Calculated properties

With GGA-PBE, we obtain for LaLuAl<sub>2</sub>O<sub>6</sub> (space group I-42m) a CBM effective mass of 0.76 mₑ.
Calculations on Hf5CoSn3 (space group P63/mcm) with SCAN yield an electronic density of states near the Fermi level (within about 0.4 eV) of 0.763 states/eV per atom.
Calculations on Cu<sub>2</sub>InScO<sub>4</sub> (space group P-3m1) with GGA-PBEsol yield a bulk modulus B of 142 GPa.
Calculations on ordered Na<sub>0.5</sub>Li<sub>0.5</sub>TaO<sub>3</sub> (space group P4/mmm) with SevenNet-0 (machine-learned potential) yield a lowest Γ-point phonon frequency excluding acoustic modes (imaginary reported as negative) of -228.1 cm^-1.
With DFT-LDA, we obtain for PtReSe<sub>2</sub>Te<sub>2</sub> (space group Pm) an electronic density of states near the Fermi level (within about 0.2 eV) of 0.542 states/eV per atom.
With r²SCAN, we obtain for SnO2 (space group C2/c) a Sn-site bond length averaged over the 4 nearest neighbours of 1.993 Å.
Calculations on Pt<sub>3</sub>P (space group I-4) with vdW-DF-cx yield a calculated bandgap of 0.00 eV.
Calculations on MoIrGe<sub>2</sub> (space group P2<sub>1</sub>) (ε<sub>biax</sub> = -2.4% in the (001) plane) with GGA-PBEsol yield an atomic volume of 14.8 A^3/atom.
With GGA-PBE, we obtain for MnMgOS (space group Cm) (with the lattice vectors of MnFeOS) a calculated bandgap of 0.48 eV.
Calculations on Sb<sub>2</sub>O<sub>3</sub> (space group Pccn) (ε<sub>biax</sub> = +4.5% in the (001) plane) with GGA-PBEsol yield a unit cell dimension a of 5.124 Å, a b lattice parameter of 12.81 Å, a lattice constant c of 5.363 Å, a calculated density of 5.499 g/cm^3, an average distance from each atom to its closest neighbor of 2.016 Å and a min. Sb–1NN distance of 2.004 Å. When Sb2O3 (Pccn) is measured, a = 4.911, b = 12.464, c = 5.412 Å (diffraction, on the paper's own axes). When unstrained Sb2O3 (valentinite, Pccn) is measured, the density is 5.76 g/cm³.
With GGA-PBEsol, we obtain for HfVO4 (space group Pc) (-2% biaxial strain in the (001) plane) a net magnetic moment μ of 0.17 μB/atom.
Calculations on BaPbNb2O6 (space group P4/mmm) with MACE-MPA-0 (machine-learned potential) yield an atomic volume of 14.2 A^3/atom.
With r²SCAN+D3(BJ), we obtain for InB5N6 (space group P-62m) an enthalpy of formation of -0.84 eV/atom.
Calculations on Mg<sub>2</sub>AgCd (space group Fm-3m) (+2% uniaxial deformation along [111]) with PET-MAD-S 1.6 (machine-learned potential) yield a total energy per atom referenced to zero strain of 2.691 meV/atom and a stress along the uniaxial loading direction (positive for tension) of 2.186 GPa.
With PBEsol+D3(BJ), we obtain for bromellite (BeO) (-0.8% uniaxial deformation along [0001]) a calculated smallest direct gap of 7.624 eV. Experiment gives unstrained BeO (wurtzite, P63mc) a band gap of 10.6 eV.
Calculations on Ag<sub>4</sub>CuNiSn<sub>2</sub> (space group P-4m2) with GGA-PBEsol yield a DOS at the Fermi level of 0.368 states/eV per atom.
With GGA-PBE, we obtain for ZnAl2Se4 (space group I-4) (-3% uniaxial strain along [001]) a lowest Γ-point phonon frequency excluding acoustic modes (imaginary reported as negative) of 80.56 cm^-1.
With GGA-PBE, we obtain for Au<sub>7</sub>Ag<sub>3</sub>Sn<sub>2</sub>Bi<sub>3</sub> (space group P3m1) (under 3 GPa) a unit cell dimension a of 4.594 Å, a lattice constant c of 18.80 Å, a calculated density of 12.40 g/cm^3, an average distance from each atom to its closest neighbor of 2.836 Å, a min. Sn–1NN distance of 2.801 Å and a longest Sn bond length in the first coordination shell of 3.277 Å.
With GGA-PBEsol, we obtain for InAl3As4 (space group Amm2) a calculated density of 4.261 g/cm^3, an average distance from each atom to its closest neighbor of 2.477 Å, a unit cell dimension a of 4.090 Å, a b lattice parameter of 8.177 Å, a lattice constant c of 11.55 Å and an In-site bond length averaged over the 4 nearest neighbours of 2.592 Å.
With PW91, we obtain for LiMgPt<sub>4</sub> (space group P-6) an enthalpy of formation of -0.56 eV/atom.
With DFT-LDA, we obtain for CoCu2Sn (space group P-6m2) (remark: not the ground state) a net magnetic moment μ of 0.24 μB/atom.
With HSE06@PBE, we obtain for wurtzite Si<sub>0.5</sub>Ge<sub>0.5</sub> (space group P6<sub>3</sub>mc) a calculated smallest direct gap of 0.969 eV.
With GGA-PBEsol, we obtain for a two-dimensional crystal of GeBi<sub>2</sub>Te<sub>4</sub> a unit cell dimension a of 4.255 Å, an average distance from each atom to its closest neighbor of 2.998 Å, a vertical height h between the lowest and highest atoms of 11.11 Å, a min. Ge–1NN distance of 2.814 Å and a longest Ge bond length in the first coordination shell of 2.814 Å.
Calculations on ordered Ga<sub>0.5</sub>Al<sub>0.5</sub>As<sub>0.5</sub>Sb<sub>0.5</sub> (space group R3m) with SevenNet-l3i5 (machine-learned potential) (remark: without LO-TO splitting) yield a highest Γ-point phonon frequency of 316 cm^-1.